Compound	Space group	System	Theory	Remark	Result	lab value
ScGe₂	C2/m, No. 12	-	DFT (LDA)	-	DOS near EF (about ±0.2 eV) 0.335 states/eV per atom	-
MgLa2Zn3Al4	P-4m2	-	DFT-HSE06	-	DOS near EF (about ±0.2 eV) 0.246 states/eV per atom; VRH shear modulus G 48.29 GPa; Young's modulus E in the Hill approximation 117.1 GPa; C11 122.2 GPa; C12 30.57 GPa; C13 49.17 GPa	-
Hf₆RhPb₂	P6̄2m, No. 189	-	vdW-DF-C09	-	DOS near EF (about ±0.2 eV) 0.847 states/eV per atom	-
AgZnIn₂	R3̄m, No. 166	+1.2% biaxial strain in the (0001) plane	DFT-HSE06	doubtful: the k-mesh, or the interpolation on it, may be too coarse	DOS near EF (about ±0.2 eV) 0.274 states/eV per atom; mean Fermi speed 10.47 10⁵ m/s	-
Ti4FeAu3	P4/mmm	+1.5% biaxial strain in the (110) plane	DFT (LDA)	-	DOS near EF (about ±0.2 eV) 1.180 states/eV per atom	-
L21 NbCo₂Al	-	-	DFT-PBEsol	-	DOS near EF (about ±0.2 eV) 0.394 states/eV per atom; mean Fermi speed 2.869 10⁵ m/s; spin polarization near EF 39.19 %; largest single-site spin moment (m_max) 1.028 Bohr magnetons	ordered moment 0.67 μB (for Co)
SrCdO2	P4/mmm	-	DFT-PBEsol	-	DOS near EF (about ±0.2 eV) 0.059 states/eV per atom; VRH shear modulus G 58.91 GPa; Young's modulus E in the Hill approximation 150.3 GPa; C11 182.6 GPa; C12 85.08 GPa; C13 62.89 GPa	-
Nb₂CoSb	P2₁/m, No. 11	-	DFT-HSE06	-	DOS near EF (about ±0.2 eV) 0.287 states/eV per atom; spin polarization near EF 3.93 %; largest single-site spin moment (m_max) 1.841 Bohr magnetons	-
TiCr₃C₂N₂	C2/m, No. 12	on the lattice of HfCr3C2N2	DFT-HSE06	-	DOS near EF (about ±0.2 eV) 0.157 states/eV per atom	-
anti-CdI2-type Ti₂O	-	-2% uniaxial strain along [1-100]	DFT-PBEsol	-	DOS near EF (about ±0.2 eV) 0.364 states/eV per atom; mean Fermi speed 3.756 10⁵ m/s; strain energy 4.324 meV atom⁻¹; applied uniaxial stress (σ > 0 for tension) -5.630 GPa	-
HfNi₂As₂	I4/mmm, No. 139	-	AM05	-	DOS near EF (about ±0.2 eV) 0.515 states/eV per atom	-
Fe₂Rh₅Pt	I4/mmm, No. 139	+3% biaxial strain in the (001) plane, other dimensions held	DFT-PBEsol	-	DOS near EF (about ±0.2 eV) 1.008 states/eV per atom; spin polarization near EF 18.77 %; largest single-site spin moment (m_max) 3.070 Bohr magnetons; strain energy 38.30 meV atom⁻¹; average in-plane stress (tensile positive) 14.22 GPa	-
NbPtAl	P-62m	on the lattice of NbPtIn	DFT-r2SCAN	-	DOS near EF (about ±0.2 eV) 0.752 states/eV per atom	-
CrMnCo₄Al₂	R3̄m, No. 166	-	DFT-PBEsol	-	DOS near EF (about ±0.2 eV) 0.786 states/eV per atom; spin polarization near EF 98.30 %; largest single-site spin moment (m_max) 2.739 Bohr magnetons	-
BeCu2PbSe4	I-42m	-	DFT (LDA)	-	DOS near EF (about ±0.2 eV) 0.398 states/eV per atom	-
AgIn3	Pmmn	-	DFT-PBEsol	-	DOS near EF (about ±0.2 eV) 0.386 states/eV per atom	-